crystal, symmetry, case, experimental value, functional, result
Sn3GeO8, C2/m, +2% biaxial strain in the (001) plane, -, DFT (PBEsol), unit-cell parameter a 9.498 angstrom; b lattice parameter 6.403 angstrom; c 4.594 angstrom; density ρ 6.617 g/cm^3; mean NN distance 1.979 angstrom; shortest Ge nearest-neighbour distance 1.938 angstrom
tetragonal Ag1 Cs1 O1, I4/mmm, -, "a = 10.243, c = 6.168 Å; Ag1 Cs1 O1 (KAgO type, I-4): density = 5.26 g/cm³ (X-ray density)", DFT (PBE), unit-cell parameter a 10.42 angstrom; c 6.297 angstrom; density ρ 4.991 g/cm^3; mean NN distance 2.393 angstrom; shortest O nearest-neighbour distance 2.071 angstrom; largest O–ligand distance in the first coordination shell 2.071 angstrom
kyanite (Al2SiO5), P-1, +2% uniaxial strain along [001], "Al2SiO5 (P-1): a = 7.126, b = 7.852, c = 5.572 Å (single crystal, single-crystal X-ray diffraction, on the paper's own axes); unstrained Al2SiO5 (kyanite, P-1): density = 3.59 g/cm³ (given as specific gravity)", DFT (PBE), unit-cell parameter a 5.607 angstrom; b lattice parameter 7.188 angstrom; c 8.094 angstrom; density ρ 3.511 g/cm^3; mean NN distance 1.740 angstrom; shortest O nearest-neighbour distance 1.639 angstrom
orthorhombic As2 Fe2 Li1 Zn1, Pmma, ε_biax = +1% in the (001) plane, -, DFT (PBEsol), unit-cell parameter a 5.487 angstrom; b lattice parameter 5.487 angstrom; c 5.628 angstrom; density ρ 6.543 g/cm^3; mean NN distance 2.403 angstrom; shortest As nearest-neighbour distance 2.333 angstrom
monoclinic Cl16 Ga4 Hg11 P4, C2/m, [001] axis strained uniaxially by +2%, "Cl16 Ga4 Hg11 P4 (C2/m): a = 12.762, b = 7.353, c = 22.04 Å (293 K, X-ray diffraction, on the paper's own axes)", DFT-LDA, unit-cell parameter a 12.47 angstrom; b lattice parameter 6.993 angstrom; c 22.18 angstrom; density ρ 5.494 g/cm^3; mean NN distance 2.262 angstrom; shortest Ga nearest-neighbour distance 2.134 angstrom
monoclinic Cr1 O6 Sr3 V1, C2/c, -, -, PBE+U, "unit-cell parameter a 9.182 angstrom; b lattice parameter 9.748 angstrom; c 6.720 angstrom; ∠(a, c) of the conventional cell 95.00 degrees"
cubic Nb, Im-3m, -, "a = 3.3 Å (body-centred cubic, 300 K, X-ray diffraction), density = 8.57 g/cm³ (cubic, 298 K)", DFT (PBE), unit-cell parameter a 3.303 angstrom; density ρ 8.566 g/cm^3; mean NN distance 2.860 angstrom; minimum nearest-neighbour distance for Nb 2.860 angstrom
monoclinic Al4 As2 P1 Sb1, Pm, ε_biax = -2.25% in the (010) plane, -, DFT (PBEsol), unit-cell parameter a 6.506 angstrom; b lattice parameter 4.123 angstrom; c 6.870 angstrom; density ρ 3.698 g/cm^3; mean NN distance 2.418 angstrom; shortest P nearest-neighbour distance 2.335 angstrom
tetragonal ordered Hf0.5Zr0.5O2, P-4m2, ε_biax = +1% in the (001) plane, -, DFT (PBEsol), unit-cell parameter a 3.605 angstrom; c 5.134 angstrom; density ρ 8.306 g/cm^3; mean NN distance 2.077 angstrom; shortest Hf nearest-neighbour distance 2.071 angstrom; largest Hf–ligand distance in the first coordination shell 2.071 angstrom
HfVO4, Cmmm, -0.8% uniaxial strain along [100], -, DFT (PBEsol), unit-cell parameter a 6.476 angstrom; b lattice parameter 6.585 angstrom; c 3.093 angstrom; density ρ 7.388 g/cm^3; mean NN distance 1.945 angstrom; shortest O nearest-neighbour distance 1.897 angstrom
tetragonal Mg1 O2 Sn1, P4mm, -, -, PBE+D3(BJ), unit-cell parameter a 3.865 angstrom; density ρ 4.255 g/cm^3; mean NN distance 2.056 angstrom
trigonal ordered In0.5Ga0.5N, P3m1, [1-100] axis strained uniaxially by -3%, -, DFT (PBE), unit-cell parameter a 3.332 angstrom; c 5.590 angstrom; density ρ 6.436 g/cm^3; mean NN distance 2.005 angstrom; shortest N nearest-neighbour distance 1.943 angstrom; largest N–ligand distance in the first coordination shell 2.194 angstrom